Calculated properties

Within GGA-PBEsol, C (space group Fd-3m) is found to have a volume of 5.6 Å³/atom. In experiments on it, the volume is 5.67 Å³/atom (293 K, diffraction).
Within r²SCAN, Cu$_{7}$Rh$_{2}$ (space group P-31m) is found to have a volume of 12.1 Å³/atom.
Br$_{4}$C (space group I-42m) (at 1 GPa) was studied in PET-OMAD-S+D3(BJ) (machine-learned potential), where its volume equals 24.7 Å³/atom. Measurements on Br4C (C2/c) at ambient pressure find a volume of 31.88 Å³/atom (diffraction).
Within GGA-PBEsol, Ga$_{6}$K (space group Pm-3m) is found to have a volume of 30.8 Å³/atom.
Within r²SCAN, BiKNa$_{2}$ (space group Pmmn) is found to have a volume of 35.2 Å³/atom.
CMo (space group F-43m) was studied in OFR2, where its volume equals 12.7 Å³/atom.
delafossite CuO$_{2}$Sc (space group R-3m) was studied in r2SCAN-L, where its volume equals 12.8 Å³/atom. Experimentally, it has a volume of 12.75 Å³/atom (diffraction).
Ni3InSnS2 (space group R-3m) (-1.5% biaxial strain in the (0001) plane) was studied in GGA-PBEsol, where its volume equals 15.3 Å³/atom.
I$_{6}$Li$_{2}$Te (space group R-3) was studied in optB88-vdW, where its volume equals 36.2 Å³/atom.
GeHf$_{2}$O$_{8}$Si (space group I-4m2) was studied in MACE-MPA-0+D3(BJ) (machine-learned potential), where its volume equals 11.3 Å³/atom.
BaLi2GeS4 (space group P-421m) was studied in PET-OMat-S (machine-learned potential), where its volume equals 24.8 Å³/atom.
CsNa2VO4 (space group I-42m) was studied in GGA-PBEsol, where its volume equals 16.6 Å³/atom.
Within MACE-MPA-0 (machine-learned potential), CMo$_{3}$NRu (space group Imm2) (uniaxially strained by -0.5% along [100]) is found to have a volume of 12.0 Å³/atom.
Within r2SCAN+D3(BJ)-ATM, C7H4F2Se (space group P21/m) is found to have a volume of 13.6 Å³/atom.
Within GGA-PBEsol, I$_{4}$InO$_{12}$Rb (space group C2) (-0.5% (001) biaxial strain) is found to have a volume of 17.0 Å³/atom.
CoPtRu2Si5 (space group P3m1, No. 156) was studied in r²SCAN, where its volume equals 14.6 Å³/atom.
B$_{2}$Re (space group P6$_{3}$/mmc) was studied in HSE, where its volume equals 8.8 Å³/atom.
As$_{2}$MnO$_{6}$ (space group P-31m) (parallel spins) was studied in MS1, where its volume equals 10.7 Å³/atom.
Au$_{2}$Pd (space group C2/m) (uniaxially strained by -2.4% along [010]) was studied in r²SCAN, where its volume equals 16.6 Å³/atom.
GeO$_{4}$Ti (space group I-4) was studied in GGA-PBEsol, where its volume equals 20.7 Å³/atom.
Within AM05, S$_{3}$Sr (space group P-42$_{1}$m) is found to have a volume of 21.6 Å³/atom.
Within Stillinger-Weber (force field), Hg$_{2}$S$_{3}$TeZn$_{2}$ (space group R3m) is found to have a volume of 24.0 Å³/atom.
Within optB88-vdW, Fe2Cr3O8 (space group R3m) is found to have a volume of 10.7 Å³/atom.
Ba3IrO6 (space group C2/m) (+1.2% biaxial strain in the (010) plane) was studied in HSE, where its volume equals 16.9 Å³/atom.